DFT results

Measurements on NaI (Fm-3m) find an ionisation energy of 7.26 eV (photoelectric threshold). We ran DFT-PBEsol on the (110) surface of NaCl-type NaI (thickness t = 9.0 Å) and found that its valence band maximum below the vacuum level is 5.70 eV.

We ran DFT-PBE on a neutral C-on-Si antisite in WSiC2 (R3m) (28-atom cell, from the pure elements) (remark: doubtful: it includes the strain energy of another functional's geometry) and found that its energy of formation is 2.61 eV.

We ran PET-OMat-S+D3(BJ) (machine-learned potential) on InAl2AsSb2 (Cm) and found that its Debye temperature from elastic constants is 257.4 K.

As measured, WSSe (alloy, P63/mmc) has an optical gap of 1.77 eV (1 layer, micro-photoluminescence peak). We ran DFT (LDA) on a two-dimensional (2D) nanosheet of 2H-WSSe (2-layer) and found that its calculated min. direct gap is 1.109 eV.

When RhIrO4 (Pmn21) is calculated with DFT-PBE (remark: doubtful: it includes the strain energy of another functional's geometry), the E_f is -0.78 eV/atom.

When Ge3Si2C (P3m1) is calculated with GFN1-xTB (tight binding), the density of states within about 0.4 eV of the Fermi energy is 0.113 states/eV per atom.

When Ge_P in ordered AlP0.25As0.5Sb0.25 (P-42m) (1 out of 4) is calculated with rSCAN (remark: doubtful: it includes the strain energy of another functional's geometry), the substitutional energy is 2.05 eV.

We ran DFT-PBEsol on the (110) surface of TiNbCN (P4/mmm) (thickness t = 6.6 Å) and found that its vacuum work function is 3.45 eV.

When the (010) surface of VCoSi (Pnma) (thickness t = 8.8 Å) is calculated with DFT-PBEsol, the surface energy per unit area is 3.33 J/m^2.

When ordered InSb0.375P0.125As0.5 (R3m) is calculated with RPBE, the calculated band-gap energy is 0.00 eV.

When the (11-20) surface of ordered In0.8Al0.2P0.6As0.4 (R3m) (thickness t = 4.2 Å) is calculated with hybrid DFT (HSE06), the valence band maximum below the vacuum level is 5.82 eV.

We ran r2SCAN+SOC on ordered Sn0.5Ge0.5 (I-4m2) and found that its density of states within about 0.4 eV of the Fermi energy is 0.401 states/eV per atom.